At the SevenNet-0 (machine-learned potential) level, SrYNO in P4/mmm, #123 shows a bulk modulus of 109 GPa.

Experimentally, HAlO2 (Cmc21) has a formation enthalpy of -996.1 kJ/mol (calorimetry). At the optPBE-vdW level, γ-HAlO2 in Cmc2_1, #36 shows a formation energy of -2.5 eV per atom.

At the HSE06 level, RuRhGa2 in P4/mmm, #123 shows an elastic constant C13 of 153.0 GPa, an elastic constant C33 of 369.6 GPa, an elastic constant C44 of 110.5 GPa, a Poisson's ratio (Hill average) of 0.290, a longitudinal speed of sound in a polycrystal of 5.917 km/s and a transverse speed of sound in a polycrystal of 3.220 km/s.

According to r2SCAN, LaCd2SnGe in I4mm, #107 has a density of states within about 0.2 eV of the Fermi level of 0.340 states/eV per atom, a Drude plasma energy (mean over directions) of 4.694 eV, a Drude plasma energy (in the basal plane) of 4.004 eV, a Drude plasma energy (along c) of 5.833 eV, a resistivity times mean free path, ρλ (mean over directions) of 18.53 10⁻¹⁶ Ω m² and a resistivity times mean free path, ρλ (in the basal plane) of 22.87 10⁻¹⁶ Ω m².

According to PBEsol, LaAu2AgZn2 in P-3m1, #164 (remark: doubtful) has a resistivity times mean free path, ρλ (along c) of 15.75 10⁻¹⁶ Ω m².

At the DD-RSH-CAM level, ordered Rb0.5K0.5S0.5Se0.5 in P3m1, #156 shows a calculated band gap of 3.5 eV.

According to BLYP, AgPdSn2 in P4/mmm, #123 (fixed AgInSn2 cell) has a density of states within about 0.2 eV of the Fermi level of 0.500 states/eV per atom and a mean Fermi velocity of 5.643 10⁵ m/s.

At the HSE06 level, Sr2PtH4 in I4/mmm, #139 shows a calculated band gap of 1.3 eV.

According to LDA, ScAlO3 in Pm-3m, #221 has a formation energy of -3.3 eV per atom.

At the r2SCAN level, ordered AgInS1.5Se0.5 in C2, #5 shows a hole mass (harmonic mean over directions) of 0.308 m_e.

According to PET-OMat-S (machine-learned potential), TiNi2P2 in I4/mmm, #139 has a bulk modulus of 182 GPa.

At the r2SCAN level, Sc3ZnIn3Si2 in P-62m shows a density of states within about 0.2 eV of the Fermi level of 0.527 states/eV per atom.